Computed values

According to DFT-PBE, La5Pt2As (I4/mcm) has a cell volume per atom of 28 Å3/atom.

At the DFT-HSE06 level, Na2LiFeF6 (Fm-3m) shows a cell volume per atom of 12 Å3/atom.

At the DFT-r2SCAN level, defect chalcopyrite zinc gallium sulfide shows a cell volume per atom of 21 Å3/atom.

At the DFT-r2SCAN level, Pd2AgGa (Cmcm) shows a cell volume per atom of 15 Å3/atom.

At the DFT-PBE level, NaMnCrF6 (P42nm) shows a cell volume per atom of 13 Å3/atom. When NaMnCrF6 (P321) is measured, the volume is 12.98 Å³/atom (diffraction).

At the DFT-PBE level, Ta5OsB4 (P4/m) shows a cell volume per atom of 12 Å3/atom.

According to DFT-r2SCAN, MgCr5SeS7 (R3m) has a cell volume per atom of 19 Å3/atom.

According to r²SCAN+U+rVV10, CrXeF6 (P21/c) has a cell volume per atom of 16 Å3/atom.

According to DFT-r2SCAN, Ba2Sr5I12 (P-3m1) has a cell volume per atom of 51 Å3/atom.

At the DFT-PBE level, Ca2Ru3B5 (C2) shows a cell volume per atom of 14 Å3/atom.

At the r²SCAN+rVV10 level, K4BaP2 (R-3m) shows a cell volume per atom of 32 Å3/atom.

According to DFT-r2SCAN, Y2Fe2Co9Ni6 (R-3m) has a cell volume per atom of 13 Å3/atom.

At the vdW-DF3-opt2 level, GeAs2Te4 (R3m) shows a cell volume per atom of 28 Å3/atom.

According to DFT-r2SCAN, EuPtIn2 (Cmcm) has a cell volume per atom of 24 Å3/atom.

According to r²SCAN+rVV10, CaHfN2 (R-3m) has a cell volume per atom of 13 Å3/atom.

According to DFT-PBE, MnO (P42/mnm) has a cell volume per atom of 13 Å3/atom. As measured, MnO (Fm-3m) has a volume of 10.98 Å³/atom (diffraction).

According to r²SCAN+U, NaCoIO6 (P312) has a cell volume per atom of 12 Å3/atom.

According to DFT-r2SCAN, MgAl2S4 (P3m1) (no spin) has a cell volume per atom of 20 Å3/atom. Experiment gives MgAl2S4 (Pnma) a volume of 19.10 Å³/atom (diffraction).

At the r²SCAN+rVV10 level, T2-MgAl2C2 (P-3m1) shows a cell volume per atom of 11 Å3/atom. Experimentally, it has a volume of 11.49 Å³/atom (298 K, diffraction).

According to r²SCAN+U, MnFeF6 (I4/mmm) has a cell volume per atom of 14 Å3/atom.

According to r²SCAN+rVV10, MnNH (P4/nmm) has a cell volume per atom of 10 Å3/atom.

According to DFT-r2SCAN, PN2H (P1) has a cell volume per atom of 14 Å3/atom.

According to DFT-r2SCAN, Cs2Pb2S3 (Cm) has a cell volume per atom of 38 Å3/atom.

According to HSEsol, MgZnBe4N4 (P-3m1) has a cell volume per atom of 7 Å3/atom.

According to r²SCAN+rVV10, RbLi2Sb (Fm-3m) has a cell volume per atom of 25 Å3/atom.

According to DFT-PBE, La3Al2Si2O5 (Cmmm) has a cell volume per atom of 14 Å3/atom.

At the r²SCAN+rVV10 level, BaCS3 (Pnma) shows a cell volume per atom of 24 Å3/atom.

At the DFT-r2SCAN level, magnesium molybdate (I41/amd) shows a cell volume per atom of 13 Å3/atom. In experiments on MgMoO4 (C2/m), the volume is 13.23 Å³/atom (293 K, diffraction).

At the r²SCAN+rVV10 level, Ca5In2Te3Cl10 (R-3m) shows a cell volume per atom of 29 Å3/atom.

According to DFT-r2SCAN, CePtGe (Pnma) has a cell volume per atom of 21 Å3/atom.

According to DFT-r2SCAN, Li4Mn2Sb3 (Cmc21) has a cell volume per atom of 21 Å3/atom.

According to DFT-r2SCAN, NaHfI5 (C2/m) has a cell volume per atom of 41 Å3/atom.